First-principles data

Mo4Se3 (R-3m); DFT-LDA; electronic DOS in a window of about ±0.2 eV centered on the Fermi energy: 0.562 states/eV per atom
monoclinic Bi2BrIMg2S4 (Cm, No. 8); GGA-PBEsol; heat of formation: -0.96 eV/atom
rhombohedral CSi7Sn2 (R3m, No. 160), +1.5% biaxial strain in the (0001) plane, other dimensions held; MACE-MPA-0 (machine-learned potential); energy difference ΔE with respect to the unstrained lattice: 4.743 meV atom⁻¹; ⟨σ_∥⟩ (tension positive): 2.344 GPa
orthorhombic SeSn (Fmm2, No. 42), at 1 GPa; rVV10; electronic DOS in a window of about ±0.2 eV centered on the Fermi energy: 0.107 states/eV per atom
tetragonal O6RuSr2Ti (I4/m, No. 87), at 20 GPa; HSE; atomic volume: 10.9 Å³/atom
tetragonal Al6CaPd (P4/mmm, No. 123); HSE; heat of formation: -0.44 eV/atom
trigonal In2Te (P-3m1, No. 164); r²SCAN; length of lattice vector a: 4.457 Å; cell length c: 5.470 Å; density: 6.303 g/cm³; average distance from each atom to its closest neighbor: 3.134 Å [experiment: In2Te (phase not stated): density 6.47 g/cm³]
orthorhombic IrNiPt2Ta2Zn2 (C222, No. 21), +1.6% biaxial strain in the (001) plane, other dimensions held; CHGNet 0.3.0 (machine-learned potential); energy difference ΔE with respect to the unstrained lattice: 10.03 meV atom⁻¹; ⟨σ_∥⟩ (tension positive): 6.405 GPa
cubic CaSiSr (F-43m, No. 216); PET-OMat-S (machine-learned potential); atomic volume: 33.9 Å³/atom [experiment: CaSiSr (Pnma): volume 30.63 Å³/atom (diffraction)]
hexagonal AlTiW (P63/mmc, No. 194); PET-MAD-S 1.6 (machine-learned potential); atomic volume: 15.6 Å³/atom
monoclinic AgCu2FrSe2 (C2/m, No. 12), -2% biaxial strain in the (010) plane; r²SCAN; length of lattice vector a: 9.733 Å; b: 5.436 Å; cell length c: 7.138 Å; density: 5.418 g/cm³; average distance from each atom to its closest neighbor: 2.542 Å; shortest Se–neighbor distance in the first coordination shell: 2.277 Å
2-MnP4, -1% biaxial strain in the (010) plane; HSE; calculated lowest direct bandgap: 1.665 eV; energy difference ΔE with respect to the unstrained lattice: 3.682 meV atom⁻¹; ⟨σ_∥⟩ (tension positive): -4.259 GPa [experiment: unstrained MnP4 (monoclinic 8-layer (8L), C2/c): band gap 0.28 eV (single crystal, thermal gap, twice the resistivity activation energy, resistivity vs temperature)]
hexagonal CNTaZr (P63mc, No. 186); GGA-PBEsol; electrical resistivity at 300 K: 27.5 micro-ohm cm
monoclinic ordered In0.75Al0.25As (Pm, No. 6); HSE; calculated lowest direct bandgap: 0.870 eV
tetragonal BeS2Zn (P-4m2, No. 115); PBEsol on HSE06 bands + spin-orbit coupling (remark: doubtful); directionally averaged electron mobility at room temperature: 137.3 cm2/V·s; electron mobility perpendicular to the c axis at room temperature: 111.8 cm2/V·s; c-axis electron mobility at room temperature: 188.2 cm2/V·s; isotropically averaged hole mobility (T = 300 K): 78.51 cm2/V·s; 300 K ab-plane hole mobility μ_h: 78.12 cm2/V·s; hole mobility μ_h along [001] at room temperature: 79.29 cm2/V·s
orthorhombic NbNi2V3 (Fmm2, No. 42); HSE; lowest optical-branch frequency at the BZ center (negative for an imaginary mode): 103.4 cm⁻¹
L12 AuCu3 (Pm-3m); r²SCAN (remark: without LO-TO splitting); highest Γ-point phonon frequency: 216 cm⁻¹
hexagonal-diamond Ge (P63/mmc), +4.5% shear strain between [0001] and [11-20]; GGA-PBEsol (remark: without LO-TO splitting); highest Γ-point phonon frequency: 289 cm⁻¹ [experiment: unstrained Ge (4-layer polytype, P63/mmc): highest zone-centre phonon 299 cm⁻¹ (powder, Raman)]
Ba2ZrNbO6 (Fm-3m), at 2 GPa; HSEsol; electronic DOS in a window of about ±0.2 eV centered on the Fermi energy: 0.188 states/eV per atom
orthorhombic BaCdCu2O4 (Cmmm, No. 65); r2SCAN+rVV10; electronic DOS in a window of about ±0.4 eV centered on the Fermi energy: 0.352 states/eV per atom
rhombohedral CdHg2Te5Zn2 (R3m, No. 160); HSE; calculated lowest direct bandgap: 0.767 eV
cubic AgSn2 (Fm-3m, No. 225); HISS; calculated band gap: 0.00 eV
GeSi3 (P-3m1); GGA-PBEsol (remark: without LO-TO splitting); highest Γ-point phonon frequency: 491 cm⁻¹ [experiment: Si0.75Ge0.25 (diamond-type random alloy, Fd-3m): highest zone-centre phonon 502 cm⁻¹ (film, 300 K, Raman scattering)]
MgCuZn (I4mm); HSE (remark: doubtful: the k-mesh, or the interpolation on it, may be too coarse); electronic DOS in a window of about ±0.2 eV centered on the Fermi energy: 0.215 states/eV per atom; Fermi velocity averaged over the Fermi surface: 12.35 10⁵ m/s